## TiNi₅Cu₂ (I4/mmm), (001)-plane biaxial strain: -1.6%
GAM results
mean atomic volume: 12 A^3/atom

## stannite-type Cu₂CdSnTe₄, under uniaxial strain of +3% in the [110] direction
vdW-DF2 results
energy relative to the unstrained structure: 3.603 meV/atom
longitudinal stress in uniaxial tension (+) or compression (−): 1.118 GPa

## PtNi₂In₄ (R3̄m), under uniaxial strain of +1.5% in the [0001] direction
DFT-PBEsol results
mean atomic volume: 19 A^3/atom

## BaSrIn2Sb2 (P-3m1)
DFT (r2SCAN) results
mean atomic volume: 35 A^3/atom

## Sn₃Ge₅S₈ (Cm), Cm atomic arrangement with 12% mixed pairs
BLYP results
remark: doubtful: it includes the strain energy of another functional's geometry
total energy minus that of the Cm configuration in which 25% of pairs are unlike: -2.653 meV/atom

## Y₂C₃N₆ (C2/m), (001)-plane biaxial strain: -2.4%
PET-OMat-S (machine-learned potential) results
energy relative to the unstrained structure: 7.532 meV/atom
mean in-plane stress σ_∥ (positive = tensile): -4.042 GPa

## Pb₃Sn₂Se₅ (I4/mmm), (001)-plane biaxial strain: +1%
hybrid DFT (HSE06) results
calculated direct gap E_g,dir: 0.219 eV

## Mo₃ReSe₄Te₄ (Pm), +1% [010] uniaxial strain, lateral dimensions fixed
r2SCAN+rVV10 results
mean NN distance: 2.596 Å
shortest Te–neighbor distance in the first coordination shell: 2.711 Å
distance from tellurium to the furthest atom in its first coordination sphere: 2.760 Å

## InB₃N₄ (Cm)
SOGGA results
remark: doubtful
hole effective mass (harmonic mean over directions): 0.911 m_0

## Cs2LuScTe4 (R-3m)
hybrid DFT (HSE06) results
calculated band gap E_g: 1.8 eV

## VO (R3̄m), initial space group C2/m
DFT (r2SCAN) results
DOS within ~0.4 eV of E_F: 0.646 states/eV per atom
energy relative to the R3̄m phase: 0.42 meV/atom

## Cu₅AuSn₂ (Amm2)
DFT-PBEsol results
DOS within ~0.2 eV of E_F: 0.259 states/eV per atom

## Co₂B (I4/mcm), ferromagnetic
DFT (r2SCAN) results
total magnetic moment per atom: 0.9 Bohr magnetons per atom
measured: Co2B (I4/mcm): saturation moment per atom = 0.5222 μB (single crystal, easy-axis spontaneous magnetization from Arrott-Belov plots)

## Ba₂FeO₅ (I4mm), ↑↑ spin arrangement
DFT (LDA) results
total magnetic moment per atom: 0.3 Bohr magnetons per atom

## GdSc2ZnN (P4/mmm)
MACE-MPA-0 (machine-learned potential) results
lowest q = 0 optical phonon frequency ν_opt (minus sign if imaginary): 89.20 1/cm

## Rb₂BaSiSe₄ (I4̄2m)
rSCAN results
remark: doubtful: it includes the strain energy of another functional's geometry
ΔH_f: -1.3 eV/atom